DFT results

| compound | space group | case | measured | theory | remark | result |
|---|---|---|---|---|---|---|
| monoclinic Se4 Sn1 Ta1 | #12 | - | - | vdW-DF-C09 | - | DOS near EF (about ±0.2 eV) 0.397 states/eV per atom |
| HgZn3Se4 | P-4m2 | - | - | PBEsol+U | - | V/N 24 Å³/atom |
| CuFeO2 | P63/mmc | spins parallel | CuFeO2 (R-3m): ordered moment = 4.4 μB (for Fe, by neutron diffraction) | DFT (PBEsol) | - | maximum site-projected spin moment 1.006 μ_B; DOS near EF (about ±0.4 eV) 0.619 states/eV per atom; spin polarization around the Fermi energy -87.62 % |
| SrMn2N3 | Cmcm | -2.25% biaxial strain in the (010) plane | - | r2SCAN meta-GGA | - | DOS near EF (about ±0.4 eV) 0.590 states/eV per atom; average in-plane stress (tensile positive) -1.469 GPa |
| monoclinic Cd1 Pb5 S8 Sn2 | #8 | - | - | DFT (PBEsol) | doubtful: the gap is so narrow that the bands may be inverted | electron band mass 0.19 m_0 |
| Hf4AuZnC2 | P-6m2 | - | - | MACE-MPA-0 (machine-learned potential) | - | V/N 16 Å³/atom |
| zinc-blende beryllium selenide | - | under biaxial strain of -3% in the (111) plane | unstrained BeSe (adamantine, F-43m): band gap = 4.3 eV (300 K) | DD-PBE0 | - | computed E_gap 3.3 eV |
| SrGaSiH | P3m1 | -2.4% biaxial strain in the (10-10) plane | unstrained SrGaSiH (P3m1): a = 4.188, c = 5.003 Å (diffraction) | HSE06 hybrid DFT | - | lattice constant c 4.865 angstrom; crystal density 4.281 g/cm^3; out-of-plane strain normal to (10-10) 1.039 % |
| Li3Nb2S11 | C2/c | - | - | DFT (PBEsol) | - | mean radius of the first coordination shell around the lithium site 3.207 angstrom |
| orthorhombic ordered Ga₀.₅Al₀.₅Bi | #25 | - | - | PET-OMAD-S (machine-learned potential) | - | lowest zone-centre optic mode frequency (negative when imaginary) 27.34 cm-1 |
| SbSe2 | C2/m | started as C2 | - | r²SCAN+rVV10 | - | computed E_gap 0.8 eV |
| monoclinic Pd1 Pt1 S1 Se3 | #12 | P-1 ordering, 46% unlike pairs | - | r²SCAN+D3(BJ) | - | DOS near EF (about ±0.4 eV) 0.286 states/eV per atom; relative energy vs. Cm ordering -22.44 meV/atom |
| rhombohedral As1 La1 O3 | #160 | - | - | DFT (PBEsol) | - | bulk modulus K 52 GPa |
| cubic Ca1 In1 | #221 | using the CaLi cell parameters | - | SevenNet-0 (machine-learned potential) | - | bulk modulus K 24 GPa |
| Ga3AlNP3 | Pmm2 | - | - | DFT (PBEsol) | - | direction-averaged hole mass mh (harmonic mean) 0.223 m_0 |
| tetragonal Ba1 Ca1 Mn1 O4 | #107 | - | - | r²SCAN+rVV10 | - | computed E_gap 1.0 eV |